Calculated properties

MoN (molybdenum nitride) (space group P63/mmc), vanadium-on-Mo substitution (site 1 of 2), 1 out of 16 by DFT (PBEsol) -> a 2.822 Å, unit-cell parameter c 11.26 Å, mean distance between the dopant and its 6 nearest neighbours 2.087 Å, volume change per atom -0.973 %
CsI3 (cesium iodide) (space group Pnma), S-on-I substitution (4-fold site), 1 out of 24 by DFT (PBEsol) -> a 10.63 Å, b 6.819 Å, unit-cell parameter c 10.26 Å, mean distance between the dopant and its 2 nearest neighbours 2.635 Å, volume change per atom -0.082 %
Ga2AlAs3 (gallium aluminum arsenide) (space group P3m1), Bi-on-As substitution (site 5 of 6), doped with 4.17% bismuth by DFT (PBEsol) -> a 4.044 Å, unit-cell parameter c 19.76 Å, mean distance between the dopant and its 4 nearest neighbours 2.634 Å, volume change per atom 1.405 %
coesite (SiO2) by DFT (PBEsol) -> a 7.182 Å, b 12.45 Å, unit-cell parameter c 7.166 Å, lattice angle β of the conventional cell 119.6 deg; vs experimental value: a = 7.136, b = 12.369, c = 7.174 Å (coesite (monoclinic), single crystal, single-crystal X-ray diffraction, on the paper's own axes)
RbCdBr3 (rubidium cadmium bromide) (space group Pm-3m) by DFT (r2SCAN) -> a 5.509 Å, ρ 4.346 g/cm³, mean distance to the closest neighbouring atom 2.983 Å, mean interatomic distance between rubidium and its 12 nearest neighbouring atoms 3.895 Å; vs experimental value: RbCdBr3 (NH4CdCl3 type, Pnma): density = 4.68 g/cm³
Ge2SiN4 (space group Cc) by DFT (PBE) -> a 6.788 Å, b 9.527 Å, unit-cell parameter c 5.835 Å, ρ 4.955 g/cm³, mean distance to the closest neighbouring atom 1.794 Å, lattice angle β of the conventional cell 125.4 deg
TaMoSe2Te2 (space group P3m1), Bi-on-Te substitution (next to 3 Mo), 25% Bi doping, +1.2% biaxial strain in the (0001) plane by rev-vdW-DF2 -> a 3.531 Å, unit-cell parameter c 13.46 Å, mean distance between the dopant and its 3 nearest neighbours 2.974 Å, volume change per atom 0.120 %
Na2TeO (space group P31m) by DFT (PBE) -> a 8.051 Å, unit-cell parameter c 5.154 Å
Ta5NbC3N3 (space group Imm2) by DFT (PBEsol) -> a 5.849 Å, b 9.058 Å, unit-cell parameter c 5.255 Å
TbTe (space group Fm-3m) by DFT (PBEsol) (remark: doubtful: the cell may not be fully relaxed) -> a 6.148 Å, ρ 8.188 g/cm³, mean distance to the closest neighbouring atom 3.074 Å, mean interatomic distance between terbium and its 6 nearest neighbouring atoms 3.074 Å; vs experimental value: a = 6.102 Å (diffraction)
Hf4C3N (space group R-3m) by DFT (PBEsol) -> a 3.242 Å, unit-cell parameter c 31.68 Å
In2Si2O7 (space group C2/m) by DFT (PBEsol) -> a 6.634 Å, b 8.659 Å, unit-cell parameter c 4.731 Å, lattice angle β of the conventional cell 102.6 deg; vs experimental value: a = 6.626, b = 8.604, c = 4.707 Å (single crystal, 300 K, single-crystal X-ray diffraction, on the paper's own axes)
2H-AgAlO2 by DFT (PBEsol) -> a 2.883 Å, unit-cell parameter c 12.21 Å, ρ 6.303 g/cm³, mean distance to the closest neighbouring atom 1.964 Å, minimum distance between any two atoms 1.921 Å; vs experimental value: a = 2.896, c = 12.219 Å (2H, single crystal, X-ray diffraction)
K2WCl6 (space group Fm-3m) by DFT (PBEsol) -> a 9.677 Å; vs experimental value: a = 9.88 Å (K2PtCl6 type)
Na2FeZnAs2 (space group P-4m2) by DFT (PBEsol) (remark: not the ground state) -> a 3.975 Å, unit-cell parameter c 7.151 Å
tetragonal perovskite SrSnO3 by DFT (PBE) -> a 5.734 Å, unit-cell parameter c 8.336 Å, ρ 6.163 g/cm³, mean distance to the closest neighbouring atom 2.186 Å, mean interatomic distance between tin and its 6 nearest neighbouring atoms 2.081 Å; vs experimental value: SrSnO3 (perovskite, Pnma): density = 6.434 g/cm³ (from unit-cell volume)
Cd2SSe (space group P1), P-on-S substitution (site 1 of 3), 1 out of 6 by DFT (PBEsol) -> a 4.206 Å, b 7.276 Å, unit-cell parameter c 11.17 Å, mean distance between the dopant and its 4 nearest neighbours 2.496 Å, volume change per atom -0.104 %
CdZnO2 (cadmium zinc oxide) (space group Cmmm) by DFT (PBEsol) -> a 7.912 Å, b 8.734 Å, unit-cell parameter c 3.378 Å, ρ 5.970 g/cm³, mean distance to the closest neighbouring atom 2.020 Å, mean interatomic distance between cadmium and its 4 nearest neighbouring atoms 2.194 Å
GaAl2BAs4 (space group Pm), Ge-on-B substitution, 1 out of 4 by DFT (PBE) -> a 6.442 Å, b 3.956 Å, unit-cell parameter c 6.817 Å, mean distance between the dopant and its 4 nearest neighbours 2.581 Å, volume change per atom 3.425 %
TaC (tantalum carbide) (space group Immm) by DFT (PBE) -> a 3.165 Å, b 3.167 Å, unit-cell parameter c 4.481 Å, ρ 14.27 g/cm³, mean distance to the closest neighbouring atom 2.239 Å, mean interatomic distance between tantalum and its 6 nearest neighbouring atoms 2.239 Å; vs experimental value: TaC (NaCl type, Fm-3m): density = 14.49 g/cm³
Mg2Sn intermetallic (space group P-62m) by DFT (LDA) -> a 5.606 Å, unit-cell parameter c 4.916 Å, ρ 4.153 g/cm³, mean distance to the closest neighbouring atom 3.086 Å, minimum distance between any two atoms 3.085 Å; vs experimental value: Mg2Sn (antifluorite, Fm-3m): density = 3.59 g/cm³
GaAl intermetallic (space group R-3m) by DFT (PBEsol) -> a 2.880 Å, unit-cell parameter c 14.09 Å
Ag (space group R-3m), Au on a lattice site (site 1 of 2), doped with 8.33% gold by DFT (r2SCAN) -> a 2.908 Å, unit-cell parameter c 21.34 Å, mean distance between the dopant and its 12 nearest neighbours 2.908 Å, volume change per atom 0.145 %
Pb7S5Te2 (space group P-1) by DFT (PBEsol) -> a 4.287 Å, b 7.414 Å, unit-cell parameter c 12.83 Å
YSc2In2N5 (yttrium scandium indium nitride) (space group Immm), Si-on-N substitution (next to 2 In and 4 Sc), doped with 20% silicon by DFT (PBE) -> a 3.228 Å, b 5.696 Å, unit-cell parameter c 16.67 Å, mean distance between the dopant and its 6 nearest neighbours 2.782 Å, volume change per atom 19.59 %
HfTi2WSi8 (hafnium titanium tungsten silicide) (space group Pm) by DFT (LDA) -> a 7.003 Å, b 3.554 Å, unit-cell parameter c 7.062 Å
SnGeO4 (space group Cmmm) by DFT (PBE) -> a 6.524 Å, b 6.637 Å, unit-cell parameter c 3.077 Å, ρ 6.365 g/cm³, mean distance to the closest neighbouring atom 1.952 Å, minimum distance between any two atoms 1.914 Å
TaNbO5 (tantalum niobium oxide) (space group Pm), F-on-O substitution (next to 2 Ta), 1 out of 20 by DFT (r2SCAN) -> a 3.830 Å, b 3.882 Å, unit-cell parameter c 6.801 Å, mean distance between the dopant and its 2 nearest neighbours 2.026 Å, volume change per atom 0.439 %
CdPtF6 (cadmium platinum fluoride) (space group R-3) by DFT (PBE) -> a 5.313 Å, unit-cell parameter c 14.69 Å; vs experimental value: a = 5.12, c = 14.62 Å (LiSbF6 type, powder)
lead-tin yellow type I (Pb2SnO4) (space group P42/mbc), Al-on-Sn substitution, 1 out of 4 by DFT (PBE) -> a 8.799 Å, unit-cell parameter c 6.387 Å, mean distance between the dopant and its 6 nearest neighbours 1.982 Å, volume change per atom -4.175 %
ZrSSe (space group P3m1) by PBE+D3(BJ) -> a 3.686 Å, unit-cell parameter c 5.887 Å
rhombohedral NaNbO3 (space group R3c) by DFT (PBEsol) -> a 5.496 Å, unit-cell parameter c 13.72 Å; vs experimental value: a = 5.486, c = 13.73 Å (84 K, diffraction)